Within DFT (LDA), CdGaAsS (R3m) is found to have a lowest zone-centre optic mode frequency (negative when imaginary) of 50.22 cm⁻¹. Within DFT-r2SCAN, A-type O3Y2 (P-3m1, no. 164) (pressure: 8 GPa) (remark: without LO-TO splitting) is found to have a highest phonon wavenumber at q = 0 (without LO–TO splitting) of 534 cm⁻¹. As measured, O3Y2 (Ia-3) at ambient pressure has a highest zone-centre phonon of 592 cm⁻¹ (powder, Raman). Br3Ca3P (Pm-3m, no. 221) was studied in DFT-PBEsol, where its formation energy equals -1.9 eV atom⁻¹. Within DFT-PBEsol, BrCs2F2I (I4mm, no. 107) is found to have a largest normal-mode wavenumber at the simulation cell's Brillouin-zone center of 272.5 cm⁻¹. Within LAK, Al2Ir2NiPt (P4mm, no. 99) is found to have a calculated Eg of 0.0 eV. Within DFT (LDA), Cu2GeS2Se (Imm2, no. 44) is found to have an average volume per atom of 19 Å³ per atom. Al7As2P2Sb3 (I-4m2, no. 119) was studied in evGW@r²SCAN, where its calculated Eg equals 1.7 eV. C3Si2 (I-4m2, no. 119) (pressure: 10 GPa) was studied in SCAN, where its average volume per atom equals 9 Å³ per atom.